Simulation summary

HgHF (P4/nmm); TPSS; average DOS within approximately ±0.2 eV of the Fermi level 0.167 states/eV per atom
Sc5FePd4 (P4/mmm); r2SCAN+SOC; average DOS within approximately ±0.2 eV of the Fermi level 0.477 states/eV per atom
NbIr2Al6 (Fmmm); GGA-PBEsol; average DOS within approximately ±0.2 eV of the Fermi level 0.585 states/eV per atom
Sc5PdGe4 (P4/mmm, no. 123); GGA-PBEsol; average DOS within approximately ±0.2 eV of the Fermi level 0.784 states/eV per atom
ScRuIn5 (P4/mmm, no. 123); WC; average DOS within approximately ±0.2 eV of the Fermi level 0.435 states/eV per atom
Mn2Fe3Ni5 (P4/mmm, no. 123); GGA-PBEsol; average DOS within approximately ±0.2 eV of the Fermi level 1.077 states/eV per atom; spin polarisation of the electronic states near the Fermi level 28.29 %; VRH shear modulus G 112.0 GPa; VRH Young's modulus 284.0 GPa; second-order elastic constant C11 392.2 GPa; second-order elastic constant C12 38.37 GPa
MgTi2N (C2/m), on the lattice of MgZr2N; r2SCAN+rVV10; average DOS within approximately ±0.2 eV of the Fermi level 0.773 states/eV per atom; mean carrier speed at the Fermi energy 2.625 10⁵ m/s
TaSiGe (P3112), -2.4% uniaxial strain along [0001]; MS-PBEl; average DOS within approximately ±0.2 eV of the Fermi level 0.328 states/eV per atom
Y2Co2In (Immm); r²SCAN; average DOS within approximately ±0.2 eV of the Fermi level 0.746 states/eV per atom; spin polarisation of the electronic states near the Fermi level -45.18 %; maximum local spin moment 1.538 Bohr magnetons
BaPdAuGa (R3m), on the lattice of BaPdCuGa; optPBE-vdW; average DOS within approximately ±0.2 eV of the Fermi level 0.531 states/eV per atom; mean carrier speed at the Fermi energy 5.632 10⁵ m/s
Hf3Zr3GaBi2 (P-62m, no. 189), +4.5% biaxial strain in the (11-20) plane; WC; average DOS within approximately ±0.2 eV of the Fermi level 0.354 states/eV per atom
TiTa2NiSi4 (Pmm2), at 3 GPa; HSE06; average DOS within approximately ±0.2 eV of the Fermi level 0.452 states/eV per atom
CrRhAs (P-62m, no. 189), spins up-up-down; GGA-PBEsol; average DOS within approximately ±0.2 eV of the Fermi level 0.701 states/eV per atom; spin polarisation of the electronic states near the Fermi level -7.66 %; maximum local spin moment 3.037 Bohr magnetons; total energy with respect to the solution started from parallel spins -56.78 meV per Cr atom [experiment: CrRhAs (P-62m): ordered moment = 2.21 μB (for Cr, 3.5 K, neutron powder diffraction)]
YPtMn (Pmma, no. 51); LDA (remark: not the ground state); average DOS within approximately ±0.2 eV of the Fermi level 1.025 states/eV per atom; spin polarisation of the electronic states near the Fermi level -32.65 %; maximum local spin moment 0.965 Bohr magnetons
Rh4Ru5 (I4/mmm, no. 139), on the lattice of Rh4Ni5; GGA-PBEsol; average DOS within approximately ±0.2 eV of the Fermi level 0.812 states/eV per atom
Zr3MoC4 (I4/mmm, no. 139); r²SCAN; average DOS within approximately ±0.2 eV of the Fermi level 0.349 states/eV per atom; VRH shear modulus G 183.3 GPa; VRH Young's modulus 443.6 GPa; second-order elastic constant C11 532.8 GPa; second-order elastic constant C12 119.2 GPa; second-order elastic constant C13 116.3 GPa